{"compound": "KMo₃Te₃", "space_group": "P6₃/m, No. 176", "method": "PET-OMat-S (machine-learned potential)", "average volume per atom [Å³ per atom]": 28.0}
{"compound": "Zr2VMo2Ir", "space_group": "Cmcm", "method": "PBEsol", "average volume per atom [Å³ per atom]": 16.9}
{"compound": "ordered Hf₀.₂Ti₀.₈Zn", "space_group": "P4/mmm, No. 123", "method": "r²SCAN", "average volume per atom [Å³ per atom]": 15.7}
{"compound": "Mg2Hg2Pb3GeAs8", "space_group": "C2", "method": "PBEsol", "average volume per atom [Å³ per atom]": 28.2}
{"compound": "Ge₃La₂Se₅Y₆", "space_group": "R3̄m, No. 166", "method": "PET-OMat-S (machine-learned potential)", "average volume per atom [Å³ per atom]": 26.2}
{"compound": "C₉Ca₉Se₂Te", "space_group": "P6̄2m, No. 189", "method": "PBEsol", "average volume per atom [Å³ per atom]": 19.0}
{"compound": "Al₄HgSb₄Te", "space_group": "Cm, No. 8", "method": "r²SCAN", "average volume per atom [Å³ per atom]": 30.6}
{"compound": "ordered YTa₀.₅Nb₀.₅N₂O", "space_group": "Pm, No. 6", "method": "LAK", "average volume per atom [Å³ per atom]": 13.4}
{"compound": "F₈Fe₂Hf", "space_group": "I4̄2m, No. 121", "method": "PBEsol", "average volume per atom [Å³ per atom]": 11.6}
{"compound": "6H-I₂Pb", "observed": "volume = 41.84 Å³/atom (diffraction)", "method": "r²SCAN+D3(BJ)", "average volume per atom [Å³ per atom]": 43.0}
{"compound": "B₂Fe₃Ho", "space_group": "P6/mmm, No. 191", "method": "PET-OMat-S (machine-learned potential)", "average volume per atom [Å³ per atom]": 11.2}
{"compound": "Co₄Mn₅Ni", "space_group": "P4/mmm, No. 123", "method": "r²SCAN", "average volume per atom [Å³ per atom]": 11.7}
{"compound": "Sc₃SiSn₄", "space_group": "P6̄, No. 174", "method": "r²SCAN", "average volume per atom [Å³ per atom]": 22.9}
{"compound": "MgPb3SnS5", "space_group": "R3m", "method": "PET-MAD-S 1.6 (machine-learned potential)", "average volume per atom [Å³ per atom]": 24.5}
{"compound": "ordered In₀.₅Al₀.₅Se", "space_group": "R3m, No. 160", "method": "PET-OMat-S (machine-learned potential)", "average volume per atom [Å³ per atom]": 23.9}
{"compound": "CsCl-type AuCs", "space_group": "Pm3̄m, No. 221", "observed": "volume = 38.71 Å³/atom (diffraction)", "method": "PBEsol", "average volume per atom [Å³ per atom]": 36.2}
{"compound": "Ge₆Mo₂W", "space_group": "Fmmm, No. 69", "method": "r²SCAN", "average volume per atom [Å³ per atom]": 15.1}
{"compound": "AsO₈PTl₆", "space_group": "P3, No. 143", "method": "PBEsol", "average volume per atom [Å³ per atom]": 20.0}
{"compound": "HgS₄SnTl₂", "space_group": "C2, No. 5", "method": "PET-OMat-S (machine-learned potential)", "average volume per atom [Å³ per atom]": 28.9}
{"compound": "Ga₃In₃Se₄Te₂", "space_group": "Cm, No. 8", "method": "rev-vdW-DF2", "average volume per atom [Å³ per atom]": 29.6}
{"compound": "Ag₃Ba₂Ge₄Li", "space_group": "P4̄m2, No. 115", "method": "r²SCAN", "average volume per atom [Å³ per atom]": 23.0}
{"compound": "O₁₆Ti₃W₅", "space_group": "P1, No. 1", "method": "PBEsol", "average volume per atom [Å³ per atom]": 9.9}
{"compound": "CdMg₂Se₃", "space_group": "Cc, No. 9", "method": "PBEsol", "average volume per atom [Å³ per atom]": 26.7}
{"compound": "ScAg2O4", "space_group": "I41/a", "method": "PBEsol", "average volume per atom [Å³ per atom]": 11.3}
{"compound": "CaF₆Mn", "space_group": "C2/m, No. 12", "method": "PBEsol", "average volume per atom [Å³ per atom]": 15.4}
{"compound": "ordered Hf₀.₇₅Ti₀.₂₅S₂", "space_group": "R3̄m, No. 166", "method": "rVV10", "average volume per atom [Å³ per atom]": 22.5}
{"compound": "La2MnNiO6", "space_group": "P21/c", "method": "PBEsol", "average volume per atom [Å³ per atom]": 11.3}
{"compound": "Pd3Pb", "space_group": "R-3m", "observed": "Pd3Pb (Pm-3m): volume = 16.16 Å³/atom (diffraction)", "method": "PBEsol", "average volume per atom [Å³ per atom]": 16.5}
{"compound": "Cu₂TaTi₃", "space_group": "P4/mmm, No. 123", "method": "vdW-DF3-opt2", "average volume per atom [Å³ per atom]": 15.1}
{"compound": "NiAuSn4", "space_group": "P21/c", "method": "r²SCAN", "average volume per atom [Å³ per atom]": 23.2}
{"compound": "Au₄InSb₂Sn", "space_group": "I4/mmm, No. 139", "method": "MACE-MPA-0 (machine-learned potential)", "average volume per atom [Å³ per atom]": 24.0}
{"compound": "NbVIr6", "space_group": "P-6m2", "method": "PBEsol", "average volume per atom [Å³ per atom]": 14.1}